Measurements on LuVO4 (I41/amd) find a volume of 12.80 Å³/atom (298 K, diffraction). According to PET-OMat-S (machine-learned potential), zircon-type LuVO4 (I41/amd) has a V/N of 13 Å³/atom. At the MACE-MPA-0 (machine-learned potential) level, a (11-20) slab of In2AuNi2 (P3m1) (4.3 Å film) shows a surface energy of 0.8 J/m^2. At the DFT-PBEsol level, a film with its surfaces parallel to the (001) planes of Cu3Ni2 (about 13 Å thick ({110} on the underlying cubic axes), with Ir for the outermost Ni) shows an electronic density of states near the Fermi level (within about 0.2 eV) of 1.007 states/eV per atom. At the DFT-PBEsol level, WGeSi (C2/m) shows an electronic density of states near the Fermi level (within about 0.4 eV) of 0.200 states/eV per atom. According to DFT-PBE, a (11-20) slab of Zn3SSeTe (P3m1) (4.1 Å film) has an ionisation energy of 5.8 eV. According to PBE+U, a (001) slab of wolframite nickel(II) tungstate (7.4 Å film) (remark: doubtful: it includes the strain energy of another functional's geometry) has a surface energy of 1.2 J/m^2. According to HSE06@PBE, Al5GaP3As3 (P1) has a calculated largest gap near EF of 2.121 eV and a calculated electronic gap between occupied and empty levels of 2.121 eV. At the SevenNet-0 (machine-learned potential) level, Ag2La (Imma) shows a formation energy from the elements of -0.3 eV atom⁻¹. According to PBE+D3(BJ), zirconium(IV) telluride (P-3m1) has an electronic density of states near the Fermi level (within about 0.2 eV) of 0.337 states/eV per atom and an average vF of 5.361 10⁵ m/s. According to HSE06@PBE, SnGeCSiO8 (Imm2) has a calculated band-gap energy of 3.9 eV. At the DFT-r2SCAN level, Ga6P5N (P31m) shows a V/N of 18 Å³/atom. At the DFT-PBE level, Co2ReWP2 (Pmn21) shows a formation energy from the elements of -0.4 eV atom⁻¹. According to DFT-PBEsol, neutral H at an interstitial site in Zr3HfN4 (Pm-3m) (32-atom cell) has an electronic density of states near the Fermi level (within about 0.4 eV) of 0.296 states/eV per atom. At the SevenNet-l3i5+D3(BJ) (machine-learned potential) level, a free-standing 2D crystal of aluminium monoselenide (C2/m) (4 layers) shows a cleavage energy Ecl of 0.3 J/m^2. At the DFT-PBE level, dihafnium sulfide (P63/mmc) shows an electronic density of states near the Fermi level (within about 0.2 eV) of 0.431 states/eV per atom. At the DFT-PBEsol level, Ge3Si5 (Cm) (remark: doubtful: it includes the strain energy of another functional's geometry) shows a formation energy from the elements of 0.1 eV atom⁻¹.